HSE12s run on KCuSe (Cmcm, #63) finished: computed smallest direct gap = 3.187 eV
HSE06 hybrid DFT run on InP, +2.4% uniaxial strain parallel to [110] finished: computed smallest direct gap = 1.218 eV; vs experimental value: unstrained InP (cubic (-43m), F-43m): band gap = 1.35 eV
GGA-PBEsol run on GePb2Si2C4Sn (P1, #1), -0.5% uniaxial strain parallel to [001] finished: computed smallest direct gap = 0.582 eV
HSE06+D3(BJ) run on Sc2Cl2I3Br (P1, #1) finished: computed smallest direct gap = 3.092 eV
M06 run on InGa2AsSb2 (Cm, #8) finished: computed smallest direct gap = 0.575 eV
HSE06 hybrid DFT run on HgZnTe2 (P-4m2, #115), (001) biaxial strain, ε = +1.5% finished: computed smallest direct gap = 0.895 eV
N12-SX run on Y2AlInO6 (Cm, #8), under biaxial strain of -3% in the (100) plane, other dimensions fixed finished: computed smallest direct gap = 5.058 eV
HSE06 hybrid DFT run on Ba2AgPO6 (I4/m) finished: computed smallest direct gap = 1.434 eV
HSE06 hybrid DFT run on Zn2SSe (Pmc2_1, #26) finished: computed smallest direct gap = 2.875 eV
HSE06+D3 run on MgZnAsI (R-3m, #166) finished: computed smallest direct gap = 1.972 eV
DFT-LDA run on CaAgSb (P63mc) (remark: doubtful: the gap is so narrow that the bands may be crossed or inverted) finished: computed smallest direct gap = 0.464 eV
HISS run on rocksalt YN (Fm-3m, #225), (001) biaxial strain, ε = +1% finished: computed smallest direct gap = 2.116 eV, energy relative to the unstrained cell = 3.418 meV/atom, mean in-plane stress, positive in tension = 3.685 GPa; vs experimental value: unstrained YN (Fm-3m): smallest direct gap = 1.45 eV (powder, optical absorption edge)
DSH run on Na3VO4 (P-43m, #215) finished: computed smallest direct gap = 8.264 eV
AM05 run on LiTlS (P3m1, #156), [0001], [1-100] shear strain component = +3.38% finished: computed smallest direct gap = 1.922 eV
GGA-PBEsol run on In2AlP3 (P3m1) finished: computed smallest direct gap = 1.165 eV
HSE06 hybrid DFT run on SrLu2S2H4 (I4/mmm, #139), +1% uniaxial strain parallel to [100] finished: computed smallest direct gap = 2.736 eV, energy relative to the unstrained cell = 0.649 meV/atom, uniaxial stress, positive in tension = 1.416 GPa